Calculated properties

crystal & symmetry & system & theory & remark & result & measured \\
\hline
rhombohedral Ti₂Mo₂C₃ & R3̄m, no. 166 & Va_Mo× defect, relative to the pure elements, supercell of 28 atoms & PET-OMAD-S (machine-learned potential) & - & ΔEf 4.35 eV & - \\
Au5Ag4Al & P4/mmm & (110) surface, 6.2 Å film & r2SCAN & - & electron work function 4.57 eV & - \\
tetragonal ScRuNiSi₂ & I4̄m2, no. 119 & Va_Ru× defect, 25-atom host supercell & PBEsol & - & density of states within about 0.4 eV of the Fermi energy 0.484 states/eV per atom & - \\
chalcopyrite ZnSiAs2 & I-42d & - & M08-SO & - & calculated largest energy gap near the Fermi level 3.358 eV; calculated energy gap between occupied and unoccupied states 3.358 eV & band gap 1.75 eV \\
211 MAX phase Nb₂AlC & - & Hg_Al defect, 1/8 substitution & PBEsol & doubtful & energy of substitution 0.89 eV & - \\
Ba6ScPbO2 & Fm-3m & - & PBEsol & - & K0 34 GPa & - \\
rhombohedral La₄Ti₃O₁₂ & R3̄, no. 148 & Pd_Ti defect (site 1 of 2), 1/6 substitution & r2SCAN+D3(BJ)-ATM & - & energy of substitution 8.92 eV & - \\
ScCr2AlS6 & R3 & Cd substituting for Al, 1 in 4 & BEEF-vdW & - & calculated largest energy gap near the Fermi level 0.587 eV; calculated energy gap between occupied and unoccupied states 0.000 eV & - \\
monoclinic ordered Ga₀.₆Al₀.₄P₀.₆Sb₀.₄ & Cm, no. 8 & - & HSE06 & - & calculated largest energy gap near the Fermi level 0.974 eV; calculated energy gap between occupied and unoccupied states 0.974 eV & - \\
scheelite-type ScVO4 & I41/a & W substituting for V, 1 in 8 & r2SCAN & - & net spin magnetisation per cell 1 Bohr magnetons; maximum site-projected spin moment 0.743 Bohr magnetons & - \\
monoclinic SrCaSnPbTe₄ & P2/m, no. 10 & - & r2SCAN & - & volume per atom 34.8 Å³ per atom & - \\
trigonal Mg₅Pd & P31m, no. 157 & Ni_Pd defect, 1/12 substitution & r2SCAN & - & energy of substitution 1.62 eV & - \\
triclinic ReTe₂ & P1̄, no. 2 & two-dimensional (2D) nanosheet, 1 ML & HSE12 & - & E_vac − E_CBM 3.47 eV & - \\
triclinic Sc₅TeSe₅ & P1̄, no. 2 & Va_Se× defect (site 2 of 3), 33-atom host supercell & HSE06 & - & density of states within about 0.4 eV of the Fermi energy 0.365 states/eV per atom & - \\
orthorhombic FePd₆Au₅ & Cmmm, no. 65 & (010) facet, film 11.9 angstroms in thickness & HSE06 & - & magnetic moment 0.38 μ_B/atom & - \\
tetragonal YSc₂Ni₃ & P4/mmm, no. 123 & - & LDA & doubtful: it includes the strain energy of another functional's geometry & formation enthalpy -0.45 eV atom⁻¹ & - \\
trigonal Sr₃Pd₄Bi₂Sb₂ & P3̄m1, no. 164 & - & SevenNet-l3i5 (machine-learned potential) & - & formation enthalpy -0.71 eV atom⁻¹ & - \\
Sr2Ir & Fm-3m & (110) surface, 7.6 Å film & PET-MAD-S 1.6 (machine-learned potential) & - & γ_surf 0.68 J m⁻² & - \\
trigonal Sr₅TaSb₃O₁₅ & P3m1, no. 156 & - & GAM & - & harmonic mean of the directional hole effective masses 1.657 m_e & - \\
tetragonal YNbO₄ & - & - & HSE12s & - & calculated energy gap 5.73 eV & YNbO4 (C2/c): band gap 4.1 eV (powder, absorption edge and luminescence excitation) \\
tetragonal Mg₂AgGa₈ & P4/mmm, no. 123 & Ag_Ga× defect (site 2 of 3), relative to the pure elements, supercell of 33 atoms & PBEsol & - & ΔEf -0.17 eV & - \\
Ac₂SiBr₂ & - & Va_Ac× defect in a sheet, relative to the pure elements, supercell of 35 atoms & r2SCAN & - & ΔEf 5.45 eV & - \\
hexagonal TaMoRu₃Pt₃ & P6̄m2, no. 187 & Cu_Pt defect, 1/9 substitution & r2SCAN & - & energy of substitution 0.95 eV & - \\
cubic BaCuAs & P2₁3, no. 198 & La_Ba defect, 1/16 substitution & HSE06 & - & calculated largest energy gap near the Fermi level 1.093 eV; calculated energy gap between occupied and unoccupied states 0.000 eV & - \\
cubic BaIr₂ & P4₃32, no. 212 & Oᵢ× defect, 24-atom cell, Ir-rich growth conditions & MS-B86bl & doubtful: it includes the strain energy of another functional's geometry & ΔEf -1.41 eV & - \\
orthorhombic CsRbAs₃ & Fmmm, no. 69 & - & r2SCAN & - & unit cell dimension a 9.179 angstrom; cell parameter along the b axis 10.31 angstrom; length of lattice vector c 16.18 angstrom & - \\
tetragonal Mg₂Ir₅B₂As & P4/mbm, no. 127 & - & PBEsol & - & density of states within about 0.4 eV of the Fermi energy 0.250 states/eV per atom & - \\
Ru5Pt & P-6m2 & (11-20) surface, 8.1 Å film & LDA & - & density of states within about 0.2 eV of the Fermi energy 1.401 states/eV per atom & - \\
rhombohedral CsLaTe₂ & R3m, no. 160 & - & r2SCAN & - & unit cell dimension a 4.747 angstrom; length of lattice vector c 27.11 angstrom & - \\
tetragonal Na₅CuO₂Te & P4/mmm, no. 123 & - & r2SCANh & - & calculated largest energy gap near the Fermi level 2.644 eV; calculated energy gap between occupied and unoccupied states 2.644 eV & - \\
rhombohedral BaIrNiCu & R3m, no. 160 & (112̄0) facet, film 6.3 angstroms in thickness & HSE06 & - & electron work function 3.08 eV & - \\
hexagonal YCu₃Al₂ & P6/mmm, no. 191 & - & LDA & - & density of states within about 0.4 eV of the Fermi energy 0.468 states/eV per atom & - \\